Calculations on BaCl2O8 (Fddd) with DFT (r2SCAN) yield a magnetic moment of 0.00 μB per atom.

With DFT (PBE), we obtain for Co3Mo3Ge2P (P-62m) a volume of 13.1 Å³ per atom.

With r²SCAN+U, we obtain for CrHgSiF6 (P4/m) a density of 4.19 g/cm³ and an energy above competing phases of 89 meV/atom.

Calculations on Cs2KP (Pmmn) with DD-RSH-CAM with spin-orbit coupling yield a theoretical excess of the least direct gap over the band gap by DD-RSH-CAM of 0.30 eV.

With r²SCAN+rVV10, we obtain for plumboselite (Pb3O5Se) (Cmc21) a volume of 17.8 Å³ per atom. Measurements on it find a volume of 17.99 Å³/atom (296 K, diffraction).

With DFT (r2SCAN), we obtain for Ga3CuLa (I4mm) a density of 7.18 g/cm³, an energy above competing phases of -44 meV/atom, a cohesive energy of 3.88 eV/atom and a states at Fermi level of 0.30 per eV per atom.

With DFT (r2SCAN), we obtain for AlMnZr (P63/mmc) a density of 5.37 g/cm³, a cohesive energy of 4.54 eV/atom and a states at Fermi level of 0.41 per eV per atom.

Calculations on MnNi2Tl3Cl9 (Cmmm) with r²SCAN+U+rVV10 yield a magnetic moment of 0.00 μB per atom.

With DFT (r2SCAN), we obtain for IrVO4 (Cmcm) a volume of 12.3 Å³ per atom.

With r²SCAN+D4, we obtain for P4O7 (Cc) a theoretical least direct gap of 4.41 eV.

With DFT (PBE), we obtain for FeMg2BaTe4I (I4/mcm) a volume of 30.2 Å³ per atom.

With r²SCAN+U, we obtain for VCaF6 (R-3) a formation energy of -3.50 eV per atom.

With hybrid DFT (HSE06), we obtain for AlCaLiF6 (R3) a magnetic moment of 0.00 μB per atom.

With DFT (r2SCAN), we obtain for ZrNaRbF6 (P4/nmm) a volume of 17.8 Å³ per atom.

Calculations on Al2Te5 (C2/m) with hybrid DFT (HSE06) yield a theoretical least direct gap of 1.85 eV and a theoretical band gap with spin-orbit coupling of 1.39 eV.

With DD-RSH-CAM with spin-orbit coupling, we obtain for chalcopyrite CuBS2 a theoretical band gap of 3.11 eV. Measurements on it find an optical gap of 3.61 eV (at an unstated temperature, by diffuse reflectance, on a powder).